Calculated properties

At the HSE06@PBE level, a sheet of In4Se3S (C2/m) (2 layers) shows a calculated smallest direct gap of 1.875 eV. At the PBE level, the (110) surface of Au (Fm-3m) (17.2 Å film) shows a work function of 5.05 eV. Measurements on it find a work function of 5.37 eV (fcc, (110) face). At the PBE level, a sheet of PtVS2Se2 shows a net moment of 0.17 μB per atom. At the vdW-DF-C09 level, a sheet of SnMoO5 (P21/m) (2 layers) shows a cleavage energy of 0.71 J/m². According to LDA+SOC, Bi2BrI5 (Cm) (remark: doubtful: it includes the strain energy of another functional's geometry) has an energy of formation of -0.79 eV per atom. According to MACE-MPA-0+D3(BJ) (machine-learned potential), a (010) slab of silver sesquioxide (Fdd2) (9.6 Å thick layer) has a surface energy of 1.08 J/m². At the PBEsol level, a (010) slab of AlY3O6 (Cm) (6.9 Å thick layer) shows an ionization potential of 4.86 eV. According to PET-OMat-S (machine-learned potential), InGa3SbAs3 (Amm2) has a volume of 26.9 Å³ per atom.